First-principles data

Q: What does PBEsol with the coupling to phonons give for CaAl4 (I4/mmm)?
A: The Sommerfeld constant γ is 5.86 mJ/(mol K²).

Task: estimate the r2SCAN+rVV10 result for B1 Na3 P2 (P21/c, monoclinic).
Answer: formation energy from the elements -0.46 eV per atom

Q: What does r2SCAN give for LaPdBi (F-43m)?
A: The magnetization M is 0.00 μB per atom.

Task: estimate the r2SCAN result for B2 Mn1 W1 (Amm2, orthorhombic).
Answer: ρ 11.30 g/cm3, decomposition energy ΔEd (compound minus competing phases) -11 meV atom⁻¹, cohesive energy 6.33 eV per atom and DOS at the Fermi level 0.20 per eV per atom

Task: estimate the r2SCAN result for YCuTe2 (P3m1).
Answer: ρ 6.00 g/cm3, decomposition energy ΔEd (compound minus competing phases) 30 meV atom⁻¹ and cohesive energy 4.20 eV per atom

Q: What does r2SCAN+D3 give for Br3 Sb1 (R3, rhombohedral)?
A: The mean atomic volume is 36.1 A^3/atom.
Experiment gives Br3 Sb1 (P212121) a volume of 34.39 Å³/atom (diffraction).

Q: What does HSE06 give for CdSbS2Cl (Pnma)?
A: The theoretical Eg is 2.38 eV.

Task: estimate the r2SCAN result for Ge1 La1 Rh1 Si1 (Cmcm, orthorhombic).
Answer: ρ 7.14 g/cm3, decomposition energy ΔEd (compound minus competing phases) -8 meV atom⁻¹, cohesive energy 5.48 eV per atom and DOS at the Fermi level 0.44 per eV per atom